rhombohedral NaLaTe2 in #166 by HSE06 -> computed band gap 2.1 eV
orthorhombic BaErCuS3 in #63 by r2SCAN (remark: 4f levels left out) -> computed band gap 1.4 eV
monoclinic UTiO5 in #15 by HSE06 -> computed band gap 3.5 eV
triclinic Cu5In2Al3O10 in #2 by r2SCAN -> computed band gap 1.5 eV
tetragonal Nd3Lu4Mg13 in #123 by r2SCAN (remark: 4f levels left out) -> computed band gap 0.0 eV
hexagonal Y2Ni2I in #187 by r²SCAN+rVV10 -> computed band gap 0.0 eV
monoclinic CuNbCl6 in #8 by r²SCAN+rVV10 -> computed band gap 1.3 eV
rhombohedral Sc2CCl2 in #166 by optB86b-vdW -> computed band gap 0.8 eV
cubic Ag3NbSe4 in #215 by HSE06 -> computed band gap 2.2 eV
monoclinic NaVMoO6 in #8 by r²SCAN+U -> computed band gap 3.2 eV
trigonal YCuTe2 in #156 by r²SCAN+rVV10 -> computed band gap 0.8 eV; vs measured: YCuTe2 (low-temperature trigonal, P-3m1): band gap 0.6 eV (ceramic)
monoclinic K3MoO4(OH) in #9 by HSE06 -> computed band gap 5.2 eV
xenotime-type lutetium phosphate by HSE06 -> computed band gap 8.0 eV; vs measured: band gap 8.27 eV (approximate value)
rhombohedral GaAl3P2Se2 in #160 by HSE06 -> computed band gap 1.8 eV
orthorhombic mercuric sulfate in #63 by HSE06 -> computed band gap 3.1 eV; vs measured: HgSO4 (Pmn21): band gap 4.13 eV (298 K, UV-Vis-NIR transmittance)
orthorhombic La2Ni2GaGe3 in #38 by LDA -> computed band gap 0.0 eV
orthorhombic KLuSnO4 in #26 by HSE06 -> computed band gap 4.2 eV
NaB5C in P4mm by r2SCAN -> computed band gap 1.4 eV
orthorhombic silver thiophosphate in #31 by r2SCAN -> computed band gap 1.5 eV; vs measured: optical gap 2.43 eV (at room temperature, by diffuse reflectance)
trigonal LuAgTe2 in #156 by r2SCAN -> computed band gap 1.4 eV
AuCu3-type LaPd3 by BEEF-vdW -> computed band gap 0.0 eV; vs measured: band gap 0 eV (a metal, no gap)
monoclinic K2NaInBr6 in #14 by HSE06 -> computed band gap 3.8 eV
orthorhombic AgHgSeBr in #51 by r²SCAN+rVV10 -> computed band gap 1.2 eV
titanium dioxide-II by HSE06 -> computed band gap 4.2 eV; vs measured: TiO2 (Pbcn): optical gap 3.18 eV (nanostructure, roughly, taken as an indirect gap, at an unstated temperature, by EELS and diffuse reflectance, on a nanocrystalline powder)
CuH in P63mc by HSE06 -> computed band gap 1.5 eV
triclinic LiSnP3O9 in #2 by DD-r²SCANH with spin-orbit coupling -> computed band gap 6.9 eV
orthorhombic AcGaGe in #74 by PBEsol -> computed band gap 0.0 eV
Mg2TiNi2 in I4mm by PBEsol -> computed band gap 0.0 eV
trigonal tin(II) iodide in #164 by HSE06+D3 -> computed band gap 2.2 eV; vs measured: SnI2 (C2/m): band gap 2.4 eV
hexagonal Sr2MnFeO6 in #194 by r²SCAN+U -> computed band gap 0.0 eV
triclinic Ba5Nb2O10 in #1 by HSE06 -> computed band gap 4.3 eV
TlPbErO3 in Pnma by r2SCAN (remark: 4f levels left out) -> computed band gap 2.0 eV